ordered W₀.₅Mo₀.₅S₁.₇₅Se₀.₂₅ (Pm) / HSEsol / calculated band gap: 1.3 eV
SnTiHf₂S₈, ultrathin sheet, in-plane uniaxial ε = +1%, ⊥ shortest lattice translation / HSEsol (remark: doubtful: the step to a band edge, which was taken from another method's bands, may not hold here) / calculated band gap: 1.4 eV
GaIn₂NAs₂ (Imm2) / hybrid DFT (HSE06) / calculated band gap: 0.0 eV
GaLaO₃ (Imma), biaxially strained by +1.5% in the (010) plane, cell otherwise fixed / r²SCAN+D4 / calculated band gap: 4.0 eV [observed: unstrained GaLaO3 (orthorhombic perovskite, Pnma): band gap = 4.4 eV]
ordered Cd₀.₅Hg₀.₂₅Zn₀.₂₅S (P3m1), P3m1 chemical order, 10% hetero-pairs / DFT-PBEsol / calculated band gap: 0.5 eV
InSbNAs (R3m) / HSE03 / calculated band gap: 0.8 eV
SnSiO₃ (Amm2) / GW (G₀W₀@PBEsol) / calculated band gap: 2.3 eV
anatase TiO₂ (I4₁/amd), -1% (001) biaxial strain / DFT-PBEsol / calculated band gap: 2.2 eV [observed: unstrained TiO2 (I41/amd): optical gap = 3.2 eV (the edge, not the first allowed direct transition, at room temperature, by optical absorption)]
BiMn₂Cl (P6̄m2) / DFT-PBE / calculated band gap: 0.2 eV
SnMgO₃ (Pnma) / HSE06@PBE / calculated band gap: 3.9 eV [observed: SnMgO3 (phase not stated): optical gap = 3.38 eV (film, direct allowed, spray-deposited from 1:1 Mg:Sn solution, annealed at 500 C, Tauc plot)]
Co₃La₂ (Cmce), ε_[001] = +0.8%, uniaxial / r²SCAN+rVV10 / calculated band gap: 0.0 eV
CoCu₂Ag (P6̄m2) / DFT-PBE / calculated band gap: 0.0 eV